NiCuMg in P3m1 | SevenNet-0 (machine-learned potential) | elastic stiffness c44: 46.46 GPa | Poisson's ratio νH in the Hill approximation: 0.353 | vL (polycrystal): 5.057 km/s | transverse sound velocity vt of the polycrystalline aggregate: 2.410 km/s | Debye temperature from elastic wave velocities: 337.3 K
SnTeO4 in Cmmm | DFT (PBEsol) | mh* (harmonic average over directions): 0.605 m_0
InGa3Se4 in No. 156, +2% biaxial strain parallel to (0001) | PET-OMat-S+D3(BJ) (machine-learned potential) | average volume per atom: 26 Å³ per atom
SnSiO4 in No. 65, -3% biaxial strain parallel to (100) | MACE-MPA-0 (machine-learned potential) | average volume per atom: 10 Å³ per atom
AlBN2 in No. 156, under an applied pressure of 8 GPa | DFT (PBEsol) | calculated energy gap: 4.0 eV
3R-tungsten(IV) sulfide | optB88-vdW | average volume per atom: 18 Å³ per atom; vs experiment: volume 17.74 Å³/atom (diffraction)
Ca2Pd2Ge in No. 43, +1% biaxial strain parallel to (100) | DFT (PBEsol) | a-axis length: 9.755 angstrom | b: 15.53 angstrom | unit-cell edge length c: 5.602 angstrom | density: 5.722 g cm⁻³ | mean distance to the closest neighbouring atom: 2.703 angstrom | smallest first-neighbour distance of germanium: 2.485 angstrom
RbBSe3 in No. 14, (100)-plane biaxial strain: +1.6%, cell clamped out of plane | r²SCAN+D3(BJ) | electron effective mass m*: 1.02 m_0
TiSiO4 (titanium orthosilicate) in No. 65, +2% uniaxial deformation along [001] | DFT (PBE) | strain-induced change in total energy: 4.686 meV atom⁻¹ | uniaxial tensile stress (negative in compression): 8.075 GPa
Sn2SiC in No. 8 | DFT (PBEsol) | ΔHf: 0.3 eV atom⁻¹
YAlO3 (yttrium monoaluminate) in No. 160, keeping the ScAlO3 lattice | r2SCAN meta-GGA | mh* (harmonic average over directions): 0.829 m_0
Ga5AlSb6 in No. 157 | PET-OMat-S (machine-learned potential) | lowest optical-branch frequency at the BZ center (negative for an imaginary mode): 41.78 cm⁻¹
WMo3S4Te4 in No. 156 | DFT-LDA | calculated energy gap: 0.0 eV
ZrSSe in No. 156 | MACE-MPA-0+D3(BJ) (machine-learned potential) | compression modulus: 35 GPa
VTaCSi in No. 160 | AM05 | near-Fermi-level density of states (DOS, window half-width ≈ 0.2 eV): 0.882 states/eV per atom | Fermi velocity averaged over the Fermi surface: 3.510 10⁵ m/s
MnNiAgCd in P4mm, on the lattice of MnNiAgGa | DFT (PBE) | near-Fermi-level density of states (DOS, window half-width ≈ 0.2 eV): 0.721 states/eV per atom | Fermi velocity averaged over the Fermi surface: 3.549 10⁵ m/s | spin polarisation near the Fermi level: -53.57 % | largest on-site spin moment: 3.373 μ_B